DFT results

formula	symmetry	case	functional	remark	result	observed
In3AlB2N6	Cm, no. 8	at 5 GPa	SCAN	-	theoretical smallest direct gap 0.991 eV	-
MgCu3O4	P-43m, no. 215	at 4 GPa	DFT-PBE	doubtful	density of states within about 0.2 eV of the Fermi level 0.813 states/eV per atom; spin polarisation near the Fermi level -38.55 %	-
SrCuZnGe2	I-4m2	+0.75% biaxial strain in the (001) plane	DFT-PBEsol	-	volume 18.8 Å³ per atom	-
Li2BaSrBr6	P4/mmm, no. 123	-	DFT-PBEsol	-	mean electron mass 0.30 electron masses	-
ε-indium monoselenide	-	+2% biaxial strain in the (0001) plane, other dimensions held	PBE+D3(BJ)	-	mean distance to the nearest neighbour 2.677 Å; shortest distance from In to its first shell of neighbours 2.677 Å; longest distance from In to its first shell of neighbours 2.797 Å	-
NiO	Fm-3m	-1% biaxial strain in the (110) plane	DFT-PBE	-	density of states within about 0.2 eV of the Fermi level 0.573 states/eV per atom; mean Fermi velocity 2.942 10⁵ m/s; spin polarisation near the Fermi level 7.04 %; largest spin moment on one atom 1.436 μB; energy relative to the unstrained cell 1.334 meV/atom; mean in-plane stress, positive in tension -2.254 GPa	unstrained NiO (rhombohedrally distorted rocksalt, antiferromagnetic, Fm-3m): ordered moment = 1.9 μB (for Ni, 7.7 K, neutron powder diffraction)
La2Ag17	R-3m, no. 166	on the lattice of La2Zn17	rev-vdW-DF2	-	theoretical band gap 0.00 eV	-
MoS2	-	sheet, +1.6% biaxial strain in its plane	DFT-PBEsol	-	electron affinity 4.44 eV	-
bismuth telluride (Bi2Te3)	R-3m, no. 166	-0.8% biaxial strain in the (0001) plane	GFN1-xTB (tight binding)	without LO-TO splitting	top optical phonon 178 cm⁻¹	unstrained Bi2Te3 (R-3m): highest zone-centre phonon = 134 cm⁻¹ (single crystal, 298 K, A1g Raman mode, bulk, Raman spectroscopy)
GdMn2Sb2	P-3m1, no. 164	-	DFT-PBE	-	energy of formation -0.23 eV per atom	-
ordered GeS0.5Se1.5	P-3m1, no. 164	-	PBE+D3(BJ)	-	energy of formation -0.19 eV per atom	-
Ni2PtPd	P4/mmm, no. 123	-	DFT-PBE	-	density of states within about 0.2 eV of the Fermi level 1.510 states/eV per atom; mean Fermi velocity 2.633 10⁵ m/s; spin polarisation near the Fermi level -67.21 %; largest spin moment on one atom 0.771 μB; Drude plasma energy (mean over directions) 6.260 eV; Drude plasma energy (in the basal plane) 6.452 eV	-
PNbO4	Cmmm, no. 65	-	DFT (LDA)	doubtful	density of states within about 0.2 eV of the Fermi level 0.078 states/eV per atom	-
B2NP	R3m	-	PET-MAD-S 1.6 (machine-learned potential)	-	shear modulus (Hill average) 162.0 GPa; Young's modulus (Hill average) 391.6 GPa; elastic constant C11 381.9 GPa; elastic constant C12 130.8 GPa; elastic constant C13 99.09 GPa; elastic constant C33 628.4 GPa	-
CdHgSTe	P3m1, no. 156	+0.8% biaxial strain in the (0001) plane	Stillinger-Weber (force field)	-	lowest optical phonon at the zone centre (negative if imaginary) 55.63 cm⁻¹	-
BaSrZr2O6	P4/mmm, no. 123	-0.75% biaxial strain in the (001) plane	DFT-PBEsol	-	energy relative to the unstrained cell 2.025 meV/atom; mean in-plane stress, positive in tension -2.926 GPa	-